CrTi₃S₆ (R3̄, rhombohedral) by r²SCAN => occupation n_3d per Cr atom 4.8, occupied Cr 3d band center relative to the Fermi level -2.70 eV, occupation n_3d per Ti atom 2.8, occupied Ti 3d band center relative to the Fermi level -3.26 eV, occupation n_3p per S atom 4.6, occupied S 3p band center relative to the Fermi level -4.07 eV
BaRh₂Cu (R3m, rhombohedral) by r²SCAN => V/N 22.6 Å³/atom
KCdAcBr₆ (P3̄1c, trigonal) by r²SCAN+rVV10 => enthalpy of formation -1.77 eV atom⁻¹
Hf₂Ir₃Si (R3̄m, rhombohedral) by r²SCAN => interband contribution to ε2 at 0.5 eV 43, interband contribution to ε2 at 0.75 eV 45, interband contribution to ε2 at 1 eV 40, interband contribution to ε2 at 1.25 eV 31, interband contribution to ε2 at 1.5 eV 30, interband contribution to ε2 at 2 eV 18
Nb6RhSn (Pm-3) by r²SCAN => DOS at the Fermi level 1.42 per eV per atom
ScFe4Zn8 (I4/mmm) by r²SCAN => Sc 3d contribution to N(EF) in states per eV per Sc atom 1.07, Fe 3d contribution to N(EF) in states per eV per Fe atom 0.96, Zn 3d contribution to N(EF) in states per eV per Zn atom 0.016
RbKNbBr₆ (P3̄1c, trigonal) by r²SCAN+rVV10 => enthalpy of formation -1.43 eV atom⁻¹
AlTi₂V₂N₃ (P6₃/mmc, hexagonal) by r²SCAN => modulus of rigidity (G) 153 GPa, E 370 GPa, Poisson's ratio σ 0.21, D_calc 5.14 g/cc, bulk modulus B 211 GPa, universal elastic anisotropy (AU) 0.01
BaInSb (Cm, monoclinic) by r²SCAN+rVV10 => calculated min. direct gap 0.78 eV, calculated Eg (with SOC) 0.34 eV
BaMgTl (P4/nmm, tetragonal) by r²SCAN => reflectance (λ = 450 nm) 54 %, reflectance (λ = 550 nm) 44 %, reflectance (λ = 633 nm) 49 %, reflectance (λ = 650 nm) 49 %
C₁₅H₁₇IO₃ (P1̄, triclinic) by r²SCAN+rVV10 => valence-band separation Ev1 − Ev2 0.03 eV
Ga₃O₃N (Pm, monoclinic) by r²SCAN => occupation n_2p per N atom 4.4, centroid of the occupied N 2p PDOS (E_VBM = 0) -2.01 eV
U₃Si₂C₂ (I4/mmm, tetragonal) by r²SCAN => interband contribution to ε2 at 3 eV 14, interband contribution to ε2 at 5 eV 10
HfRh₄Zn₂Al (P4/mmm, tetragonal) by r²SCAN => plasma frequency 4.08 eV, Fermi velocity vF (rms) 6.31 ×10⁵ m/s, interconnect figure of merit ρλ 21.1 ×10⁻¹⁶ Ω m², lowest plasma frequency ωp 3.97 eV, ωp,max 4.30 eV, figure of merit ρλ along the optimal transport axis 19.7 ×10⁻¹⁶ Ω m²
HoHg₃ (P6₃/mmc, hexagonal) by r²SCAN => hyperbolic bandwidth 0.00 eV, mean interband ε″ (800–2500 nm) 50
InSe (Pnnm, orthorhombic) by r²SCAN+rVV10 => hole effective mass along the a axis 0.26 mₑ, hole mass parallel to the c-axis 0.36 mₑ, hole effective mass along the b axis 0.76 mₑ; vs observed: InSe (gamma-rhombohedral, R3m): hole mass = 0.17 m_e (along c, quoted measured value from earlier work); InSe (hexagonal): hole mass = 0.5 m_e (in the basal plane)